DFT results

## ScGa<sub>2</sub>AlN<sub>4</sub> (space group Pm, no. 6)
PBE results
volume: 12.2 Å³ per atom

## Se (space group Pmma), +1.5% biaxial strain in the (010) plane
PBEsol results
volume: 22.6 Å³ per atom
experimental value: unstrained Se (P21/c): volume 30.28 Å³/atom (diffraction)

## Li<sub>2</sub>BiSbS<sub>4</sub> (space group Pmma, no. 51), at a pressure of 1.5 GPa
r2SCAN results
volume: 20.3 Å³ per atom

## GeSiO<sub>4</sub> (space group Cmmm, no. 65)
PBE results
volume: 8.9 Å³ per atom

## W<sub>3</sub>MoO<sub>12</sub> (space group I4mm, no. 107), under biaxial strain of -3% in the (001) plane
PBEsol results
volume: 13.6 Å³ per atom

## Sn<sub>2</sub>SeTe<sub>3</sub> (space group Pm, no. 6)
r2SCAN results
volume: 32.4 Å³ per atom

## SnGe (space group Fmmm, no. 69)
PBE results
volume: 24.1 Å³ per atom

## MgZn (space group Pm-3m, no. 221)
LDA results
volume: 16.3 Å³ per atom

## Cs<sub>2</sub>PbSe<sub>3</sub> (space group C2/m, no. 12)
WC results
volume: 39.4 Å³ per atom

## Sn<sub>2</sub>GeSi (space group R3m, no. 160), -1% uniaxial deformation along [0001]
PET-OMAD-S (machine-learned potential) results
volume: 27.5 Å³ per atom

## La2Ir2I (space group P63/mmc)
PET-OMat-S (machine-learned potential) results
volume: 29.5 Å³ per atom

## SrMg2Pb (space group P4/mmm)
PET-MAD-S 1.6 (machine-learned potential) results
remark: doubtful: it relaxed to a cell whose proportions differ from the given one's by over 8%
volume: 30.3 Å³ per atom

## Pt<sub>3</sub>IrGeSi<sub>3</sub> (space group Pm, no. 6)
MACE-MPA-0 (machine-learned potential) results
volume: 15.4 Å³ per atom

## NaMnZrO<sub>4</sub> (space group Imma, no. 74)
PBE+U results
volume: 13.3 Å³ per atom

## Na<sub>2</sub>CuScF<sub>6</sub> (space group Fm-3m, no. 225)
PBEsol results
volume: 14.1 Å³ per atom

## IrPt<sub>2</sub>NiSi<sub>2</sub> (space group R-3m, no. 166)
PET-OMat-S (machine-learned potential) results
volume: 15.3 Å³ per atom

## Zr4C3N (space group R-3m), -0.8% biaxial strain in the (10-10) plane
MACE-MPA-0 (machine-learned potential) results
volume: 12.8 Å³ per atom

## Pb<sub>2</sub>SeTe (space group R-3m, no. 166)
r2SCAN+rVV10 results
volume: 31.4 Å³ per atom

## Li<sub>2</sub>CrO<sub>4</sub> (space group Cmcm, no. 63)
PBEsol results
volume: 10.6 Å³ per atom
experimental value: Li2CrO4 (R-3): volume 12.68 Å³/atom (diffraction)

## BC8 Sn
PET-OMAD-S (machine-learned potential) results
volume: 31.3 Å³ per atom
experimental value: Sn (I41/amd): volume 27.06 Å³/atom (298 K, diffraction)

## TaNbCN (space group P4/mmm, no. 123), under biaxial strain of +1.2% in the (001) plane
r2SCAN results
volume: 11.2 Å³ per atom

## ZrMoCN (space group R3m)
PBE results
volume: 11.3 Å³ per atom

## In<sub>4</sub>C<sub>2</sub>Ge (space group R3m, no. 160), at a pressure of 3 GPa
PBE results
volume: 20.1 Å³ per atom

## SbBr4 (space group Cmmm)
vdW-DF results
volume: 36.7 Å³ per atom

## Ba<sub>2</sub>GeO<sub>4</sub> (space group I4/mmm, no. 139)
PBE results
volume: 15.5 Å³ per atom

## Ca<sub>3</sub>In<sub>2</sub>Bi<sub>4</sub> (space group Pnnm, no. 58)
PBEsol results
volume: 31.6 Å³ per atom

## Sc<sub>2</sub>AlAs<sub>3</sub> (space group Immm, no. 71)
PET-OMat-S (machine-learned potential) results
volume: 20.2 Å³ per atom

## Cu<sub>6</sub>PbO<sub>5</sub> (space group I4mm, no. 107)
PBE results
volume: 12.6 Å³ per atom

## GaTa (space group Cmmm, no. 65)
MACE-MPA-0 (machine-learned potential) results
volume: 16.8 Å³ per atom

## rock-salt ZnO (space group Fm-3m, no. 225)
r2SCAN results
volume: 9.7 Å³ per atom
experimental value: ZnO (P63mc): volume 11.80 Å³/atom (diffraction)

## AlIn<sub>3</sub>PSb<sub>3</sub> (space group R3m, no. 160)
r2SCAN results
volume: 31.1 Å³ per atom

## NbTi<sub>3</sub>O<sub>8</sub> (space group C222, no. 21), under biaxial strain of +1% in the (001) plane
MACE-MPA-0 (machine-learned potential) results
volume: 12.4 Å³ per atom